Simulation summary

- RhPt2B [Pmmn, #59], (1 0 0)-oriented surface, 5.6-Å-thick slab: r²SCAN (remark: doubtful: the cells may differ in a second way, such as a distortion that only some of them made, so their differences needn't come from the stated change) density of states within about 0.2 eV of the Fermi level 0.758 states/eV per atom
- Sr2SnRuO6 [C2/m, #12]: HSE06 net magnetic moment 0.20 μB per atom
- ordered In4.5Ga0.5Sn [P4/mmm, #123], neutral In_{Sn} defect, 24-atom host supercell, chemical potentials taken from the elemental phases: PBEsol formation energy 0.04 eV
- Ta4MoCr [P4/mmm], (110) surface, 11.2 Å film: r²SCAN+rVV10 theoretical band gap 0.00 eV
- Nb2VAu [P4/mmm, #123], (1 1 0)-oriented surface, 11.4-Å-thick slab: MGGAC (remark: doubtful) density of states within about 0.2 eV of the Fermi level 0.873 states/eV per atom
- TaNb14Rh [P4/mmm, #123], neutral V_{Nb} defect (site 1 of 5), 32-atom host supercell, chemical potentials taken from the elemental phases: r²SCAN formation energy 3.38 eV
- ZrRuNiIn [F-43m, #216], (1 1 0)-oriented surface, 9.0-Å-thick slab: r²SCAN surface energy 1.60 J/m²
- Ti3RhPt2 [P4/mmm]: PET-OMAD-S (machine-learned potential) formation energy -0.85 eV per atom
- LiC2HO2 [P-1, #2], (1 1 0)-oriented surface, 8.9-Å-thick slab: HISS electron affinity 3.03 eV
- L12 CrPt3, Pd_{Cr} defect, site fraction 1/8: r²SCAN lattice constant a 3.899 Å, mean distance from the doped site to its 12 nearest neighbours 2.787 Å, change in volume per atom 0.389 %
- Zr5Ru [P4/mmm, #123], neutral V_{Zr} defect (site 1 of 3), Zr-rich case, periodic cell with 24 atoms: PET-OMat-S (machine-learned potential) formation energy 1.88 eV
- Cs2Al2P2O9 [P-1, #2], Si_{Al} defect, site fraction 1/4: r²SCAN lattice constant a 4.938 Å, lattice constant b 7.133 Å, lattice constant c 8.369 Å, mean distance from the doped site to its 4 nearest neighbours 1.634 Å, change in volume per atom 4.149 %
- GeSi5 [P-6m2], neutral Si-on-Ge antisite, 48-atom cell: BLYP theoretical widest gap near the Fermi level 0.623 eV, theoretical gap between filled and empty levels 0.623 eV
- MgCd2Zn4O7 [Cm, #8], neutral O_{i} defect, supercell size: 42 atoms: PBEsol largest shift of a host atom 0.751 Å
- Sn5Ge5Si2 [Pm, #6]: LDA density of states within about 0.4 eV of the Fermi level 0.083 states/eV per atom
- NdPdGe2 [Cmcm]: HSE06 density of states within about 0.4 eV of the Fermi level 0.321 states/eV per atom, spin polarisation near the Fermi level 2.30 %, largest spin moment on one atom 3.066 μB
- MoAlN2 [P3m1, #156]: r²SCAN lattice constant a 2.994 Å, lattice constant c 5.733 Å, density 5.633 g/cm³, mean distance to the nearest neighbour 1.905 Å, shortest distance between two atoms 1.841 Å
- Au2Zn2Al [Cmc21, #36]: PBEsol density of states within about 0.2 eV of the Fermi level 0.211 states/eV per atom
- Ba3RhC3N3 [P63/m], Al substituting for C, 1 in 12: r²SCAN+D3(BJ) substitution energy 1.76 eV
- Pd3S [Cmcm], (100) surface, 7.3 Å film: PBEsol surface energy 1.52 J/m²
- Ga3AlPSb3 [Pmm2, #25]: HISS+SOC theoretical widest gap near the Fermi level 0.816 eV, theoretical gap between filled and empty levels 0.816 eV
- Sc6BiO12 [R-3], neutral O vacancy (3-fold site), 38-atom cell: PBEsol density of states within about 0.4 eV of the Fermi level 0.000 states/eV per atom
- Sr3Al2Ge2, (010) film, about 7 Å thick, with In for the outermost Al: HSE06 theoretical band gap 0.00 eV
- CrCo5 [Cm], (010) surface, 3.7 Å film: vdW-DF2 (remark: doubtful) net magnetic moment 1.05 μB per atom
- β-GaSe, Bi_{Se} defect, site fraction 1/16: r²SCAN+D3(BJ) (remark: doubtful) theoretical widest gap near the Fermi level 0.965 eV [measured: undoped GaSe (P63/mmc): band gap 2.0 eV]
- KAg2VO4 [I-42m]: HSE06 mean electron effective mass 0.91 electron masses
- Mg2CdZnTe4 [R3m, #160]: PBEsol hole mass (harmonic mean over directions) 0.274 m_e, shear modulus (Hill average) 14.06 GPa, Young's modulus (Hill average) 37.75 GPa, elastic constant C11 61.71 GPa, elastic constant C12 29.42 GPa
- NbVMoSi [Ama2]: vdW-DF3-opt2 density of states within about 0.4 eV of the Fermi level 0.770 states/eV per atom
- ZnTiO3 [P-1, #2], (0 1 0)-oriented surface, 9.7-Å-thick slab: SevenNet-l3i5 (machine-learned potential) surface energy 0.54 J/m²
- Fr2Ag4Cu2TeS3 [Cm]: HSE06 theoretical band gap 2.92 eV
- Hf3N2O3 [Cmc21], C substituting for N (3-fold site), 1 in 8: HSE06 (remark: doubtful: it includes the strain energy of another functional's geometry) substitution energy 4.75 eV
- Ba2SrInO [P4/mmm, #123], neutral V_{In} defect, 40-atom host supercell, chemical potentials taken from the elemental phases: PET-MAD-S 1.6 (machine-learned potential) formation energy 1.59 eV